Simulation summary

With PET-OMat-S+D3(BJ) (machine-learned potential), we obtain for W4SeS7 [Cm] ((100) biaxial strain, ε = -1.2%) a volume of 18 Å^3/atom. Calculations on HfMnO3 [R3c] with PBEsol (remark: not the ground state) yield a calculated bandgap energy of 1.6 eV. With PBE, we obtain for CoMnTe2S2 [Pm] a N(E) within ~0.2 eV of EF of 0.697 states/eV per atom, a spin polarization P close to the Fermi level of 22.31 % and a maximum local spin moment of 2.223 μ_B. Calculations on a 2D sheet of MoWO6 (both in-plane lattice constants changed by +1.6%) with PBE yield an average nearest-neighbor distance ⟨dNN⟩ of 1.789 angstrom, a thickness t measured between outermost atomic centres of 6.318 angstrom, a minimum distance from W to its nearest neighbors of 1.706 angstrom and a longest W bond length in the first coordination shell of 2.111 angstrom. Calculations on Ag3TaTi2 [P4/mmm] with SevenNet-l3i5 (machine-learned potential) yield a ΔEf of 0.2 eV per atom. With vdW-DF-C09, we obtain for Mn5Si3-type Zr5Si3 [P63/mcm] a ΔEf of -0.9 eV per atom. In the lab, Zr5Si3 (P63/mcm) shows a formation enthalpy of -613 kJ/mol. Calculations on TlCl [Cmcm] with PBEsol yield a longest Tl bond length in the first coordination shell of 3.655 angstrom. Calculations on CdRbF3 [Pm-3m] (-2.25% equibiaxial strain in (110), other strain components zero) with RPBE yield a conduction-band effective mass of 0.44 m0. With PET-OMat-S (machine-learned potential), we obtain for WTi2ZrN4 [P2/m] a Hill shear modulus of 126.5 GPa and a Young's modulus (Voigt–Reuss–Hill average) of 329.1 GPa. Calculations on alpha-FeBiO3 ((0001) biaxial strain, ε = -2.25%) with PBE yield a maximum local spin moment of 3.674 μ_B, a strain energy of 12.13 meV/atom and a mean in-plane stress σ∥ (positive = tensile) of -6.657 GPa. Experiment gives unstrained FeBiO3 (rhombohedrally distorted perovskite, R3c) an ordered moment of 4.11 μB (single crystal, for Fe). With PET-OMat-S (machine-learned potential), we obtain for TiZrMn2O6 [R3] a volume of 12 Å^3/atom. With rSCAN, we obtain for CrSi2 [P6422] a directional harmonic mean hole mass ⟨1/mh*⟩⁻¹ of 1.142 m0. Measurements on it find a hole mass of 3.2 m_e (C40, density-of-states). Calculations on Ru2CaSrO6 [I-42m] with PBEsol yield a N(E) within ~0.2 eV of EF of 0.612 states/eV per atom, a spin polarization P close to the Fermi level of -20.16 % and a maximum local spin moment of 0.824 μ_B. With PBE, we obtain for Mg6Zn2CN [P4/mmm] a volume of 16 Å^3/atom. With PBEsol, we obtain for MoTiN [Imma] a N(E) within ~0.4 eV of EF of 0.575 states/eV per atom. With GFN1-xTB (tight binding), we obtain for AlB3N2As2 [R3m] a volume of 11 Å^3/atom.